| Compound | Symmetry | Case | measured | Method | Remark | Result |
|---|---|---|---|---|---|---|
| scheelite HfGeO4 | - | Al_Ge defect, 1 of 4 replaced | - | AM05 | - | calculated widest gap near the Fermi level 4.031 eV; calculated gap between filled and empty levels 0.000 eV |
| GeSi2N4 | Pm | neutral Ge-on-Si antisite (site 2 of 4), 28-atom cell | - | HSE06@PBE | - | calculated widest gap near the Fermi level 5.177 eV; calculated gap between filled and empty levels 5.177 eV |
| In5AlAs6 | P3m1 | Pb substituting for In (site 1 of 5), 1 in 15 | - | r2SCAN0 | - | calculated widest gap near the Fermi level 0.588 eV; calculated gap between filled and empty levels 0.000 eV |
| ZrTi3O8 | C222 | - | - | optB88-vdW | - | calculated widest gap near the Fermi level 2.190 eV; calculated gap between filled and empty levels 2.190 eV |
| Sb2S3 | #12 | Mg_Sb defect (3-fold site), 1 of 12 replaced | undoped Sb2S3 (antimonite, Pnma): band gap = 1.7 eV | rev-vdW-DF2 | - | calculated widest gap near the Fermi level 0.792 eV; calculated gap between filled and empty levels 0.000 eV |
| MoWS3Se | P3m1 | - | - | PBE+D3(BJ) | - | calculated widest gap near the Fermi level 0.731 eV; calculated gap between filled and empty levels 0.731 eV |
| NbTaLi2O6 | #146 | neutral O_i defect, 40-atom supercell | - | HSE06@PBE | - | calculated widest gap near the Fermi level 4.939 eV; calculated gap between filled and empty levels 4.939 eV |
| ordered Hf0.25Ti0.75O2 | #21 | neutral V_Ti defect (site 2 of 2), 36-atom supercell | - | PBEsol | doubtful | calculated widest gap near the Fermi level 1.830 eV; calculated gap between filled and empty levels 0.247 eV |
| AgLi4F5 | #12 | neutral V_Li defect (5-fold site), 30-atom supercell | - | PBE0 | - | calculated widest gap near the Fermi level 4.039 eV; calculated gap between filled and empty levels 1.075 eV; net spin moment of the cell 1 μB; largest spin moment on one atom 0.299 μB |
| Cs2Mg2Br3I3 | P-6m2 | - | - | r2SCAN | - | calculated widest gap near the Fermi level 4.329 eV; calculated gap between filled and empty levels 4.329 eV |
| cubic K3Sb | Fm-3m | neutral Sb vacancy, 32-atom cell | K3Sb (cubic, Fm-3m): band gap = 1.4 eV (p-type) | PBE | - | calculated widest gap near the Fermi level 0.295 eV; calculated gap between filled and empty levels 0.000 eV |
| B20 RuGe | #198 | Sb_Ge defect, 1 of 16 replaced | undoped RuGe (B20 cubic, P213): band gap = 0.15 eV (ceramic, electrical resistivity) | LAK | - | calculated widest gap near the Fermi level 0.246 eV; calculated gap between filled and empty levels 0.000 eV |
| Ti2ZrHfO8 | #35 | - | - | HSEsol | - | calculated widest gap near the Fermi level 3.856 eV; calculated gap between filled and empty levels 3.856 eV |
| Ga3Al3P5As | Pmm2 | Si substituting for P (site 1 of 3), 1 in 10 | - | revPBE+D3(BJ) | - | calculated widest gap near the Fermi level 0.989 eV; calculated gap between filled and empty levels 0.000 eV |
| RbCsTeBr6 | #216 | neutral V_Te defect, 36-atom supercell | - | PBE0@PBE | doubtful | calculated widest gap near the Fermi level 2.428 eV |
| Hg2CdS3 | #156 | - | - | HSE06 | - | calculated widest gap near the Fermi level 0.792 eV; calculated gap between filled and empty levels 0.792 eV |
| Pb2ZrTiO6 | Pmm2 | - | - | HSEsol | - | calculated widest gap near the Fermi level 3.667 eV; calculated gap between filled and empty levels 3.667 eV |
| Ge4SnSiN8 | P1 | neutral N vacancy (site 2 of 8), 28-atom cell | - | PBE | doubtful | calculated widest gap near the Fermi level 0.507 eV |
| stishovite (SiO2) | - | neutral V_Si defect, 24-atom supercell | undoped SiO2 (P42/mnm): optical gap = 8.75 eV (single crystal, 290 K, optical absorption threshold) | PBE | doubtful: the moment doesn't fit the electron count, so bands are partly filled on this k-mesh | calculated widest gap near the Fermi level 5.706 eV; calculated gap between filled and empty levels 0.000 eV |
| Zr2SiGeO8 | #5 | neutral Ge_Zr defect (site 2 of 2), 24-atom supercell | - | PBE0@PBE | - | calculated widest gap near the Fermi level 4.609 eV; calculated gap between filled and empty levels 4.609 eV |
| HfSSe | #8 | neutral V_Se defect (site 3 of 3), 27-atom supercell | - | LDA | - | calculated widest gap near the Fermi level 0.947 eV; calculated gap between filled and empty levels 0.000 eV |
| Ge3N4 | #220 | neutral Ge_i defect, 28-atom supercell | - | r2SCAN | doubtful | calculated widest gap near the Fermi level 0.445 eV |
| ordered GeS0.5Se0.5 | #31 | Br_Se defect, with 25% bromine and +2.4% equibiaxial strain parallel to (010) in the ordered crystal's frame | undoped GeS0.5Se0.5 (alloy, Pnma): band gap = 1.38 eV (polarised absorption and photoreflectance) | rev-vdW-DF2 | - | calculated widest gap near the Fermi level 0.597 eV; calculated gap between filled and empty levels 0.000 eV |
| CeO2 | #141 | - | CeO2 (fluorite, Fm-3m): band gap = 3.2 eV (single crystal, UV-visible absorption) | revPBE+D3(BJ) | - | calculated widest gap near the Fermi level 1.551 eV; calculated gap between filled and empty levels 1.551 eV |
| Ti2Pt2GeSi | R3m | neutral Si vacancy, 24-atom cell | - | r2SCAN | - | calculated widest gap near the Fermi level 0.273 eV; calculated gap between filled and empty levels 0.000 eV |
| high-temperature tetragonal NbPO5 | - | - | - | HSE06@PBE | - | calculated widest gap near the Fermi level 5.357 eV; calculated gap between filled and empty levels 5.357 eV |
| ZrTiO4 | Pmma | Nb substituting for Ti, 1 in 8 | undoped ZrTiO4 (alloy, Pbcn): band gap = 3.65 eV (diffuse reflectance at room temperature) | PBEsol | - | calculated widest gap near the Fermi level 2.225 eV; calculated gap between filled and empty levels 0.000 eV |
| Cs2SiSe4 | #2 | - | - | AM05 | - | calculated widest gap near the Fermi level 1.969 eV; calculated gap between filled and empty levels 1.969 eV |
| InS | #187 | - | InS (orthorhombic, Pnnm): band gap = 2.11 eV (single crystal, 10 K, optical absorption) | HSE06@PBE | - | calculated widest gap near the Fermi level 1.458 eV; calculated gap between filled and empty levels 1.458 eV |
| WSSe | #6 | - | WSSe (P3m1): optical gap = 1.89 eV (film, 1 layer, 4 K, reflectance contrast and photoluminescence) | PBE | - | calculated widest gap near the Fermi level 0.949 eV; calculated gap between filled and empty levels 0.949 eV |
| Sn2SSe3 | P21/m | In substituting for Sn (next to 1 S and 5 Se), 12.5% In | - | rev-vdW-DF2 | - | calculated widest gap near the Fermi level 0.282 eV; calculated gap between filled and empty levels 0.000 eV |
| TiZr2HfO8 | #82 | neutral Hf_i defect, 24-atom supercell | - | PBEsol | - | calculated widest gap near the Fermi level 2.289 eV; calculated gap between filled and empty levels 0.140 eV |